DFT results

ScAgTe2 (space group P-3m1)
functional: PET-OMAD-S (machine-learned potential)
atomic volume: 25.1 Å³ per atom

ordered SnS1.5Te0.5 (space group P3m1)
functional: rVV10
atomic volume: 26.0 Å³ per atom

LiNi (space group R-3m)
functional: PBEsol
atomic volume: 12.4 Å³ per atom

Ca4N2BrI (space group R-3m)
functional: PET-MAD-S 1.6 (machine-learned potential)
atomic volume: 21.6 Å³ per atom

Mg3Cd2O5 (space group I4/mmm)
functional: r2SCAN
atomic volume: 11.1 Å³ per atom

Mg2HgZnTe4 (space group Pmm2)
functional: r2SCAN
atomic volume: 32.8 Å³ per atom

BaAgZnIn (space group R3m)
functional: HSE06
atomic volume: 29.2 Å³ per atom

P2O2S (space group P-3m1)
functional: vdW-DF-cx
atomic volume: 14.2 Å³ per atom

Ba6SeTe3S2 (space group C2)
functional: PET-MAD-S 1.6 (machine-learned potential)
atomic volume: 38.7 Å³ per atom

ZrCu2Ga (space group Fm-3m)
functional: optB88-vdW
atomic volume: 15.1 Å³ per atom

Ba2AgP (space group R-3m)
functional: PET-OMAD-S (machine-learned potential)
atomic volume: 36.8 Å³ per atom

Ti2ZnGa (space group I4/mmm)
functional: HSE12
atomic volume: 15.4 Å³ per atom

Cu3Au-type TiPt3, -1% uniaxial strain parallel to [111]
functional: r2SCAN
atomic volume: 15.0 Å³ per atom
measured: unstrained TiPt3 (Pm-3m): volume = 14.80 Å³/atom (diffraction)

zincblende magnesium telluride
functional: WC
atomic volume: 34.0 Å³ per atom
measured: MgTe (P63mc): volume = 33.00 Å³/atom (diffraction)

Hf2Zr2Se7Te (space group Pm)
functional: rVV10
atomic volume: 26.7 Å³ per atom

Ti2NbGeSi5 (space group C2)
functional: HSE06
atomic volume: 14.3 Å³ per atom

Ru3Ir (space group P63/mmc)
functional: MS2
atomic volume: 13.6 Å³ per atom

CsPdBr3 (space group C2/m)
functional: optB88-vdW
atomic volume: 35.5 Å³ per atom

YRuZnSi2 (space group I-4m2)
functional: PBEsol
atomic volume: 16.1 Å³ per atom

IBr3Cl4 (space group Pm)
functional: HSE06+D3(BJ)
atomic volume: 33.8 Å³ per atom

Cu5Ge (space group R32), +1.6% biaxial strain parallel to (0001)
functional: r2SCAN
atomic volume: 12.2 Å³ per atom

CsRbMg2P2 (space group P4mm)
functional: PBEsol
atomic volume: 27.3 Å³ per atom

Pb5SiC2 (space group R3m)
functional: BLYP
atomic volume: 30.8 Å³ per atom

InGa2N3 (space group P3m1), -1.2% biaxial strain parallel to (0001)
functional: GFN1-xTB (tight binding)
atomic volume: 14.0 Å³ per atom

Zr2AuAl3 (space group R-3m)
functional: PET-OMat-S (machine-learned potential)
atomic volume: 17.8 Å³ per atom

Hg3Pb2Se5 (space group R3m)
functional: PBEsol
atomic volume: 32.2 Å³ per atom

ordered PbSe0.5Te0.5 (space group R-3m)
functional: PET-OMAD-S (machine-learned potential)
atomic volume: 30.9 Å³ per atom

trigonal elemental selenium, external pressure of 6 GPa
functional: PET-MAD-S 1.6+D3(BJ) (machine-learned potential)
atomic volume: 22.1 Å³ per atom
measured: Se (P3221) at ambient pressure: volume = 27.10 Å³/atom (diffraction)

CaCrO4 (space group I41/amd)
functional: PBEsol
atomic volume: 13.5 Å³ per atom
measured: volume = 13.89 Å³/atom (diffraction)

ordered BaS0.5Te0.5 (space group P4/mmm)
functional: AM05
atomic volume: 38.0 Å³ per atom

ordered Si0.5Ge0.5O2 (space group P1)
functional: MACE-MPA-0 (machine-learned potential)
atomic volume: 14.0 Å³ per atom

W3Cu (space group Pm-3n)
functional: PET-OMAD-S (machine-learned potential)
atomic volume: 14.7 Å³ per atom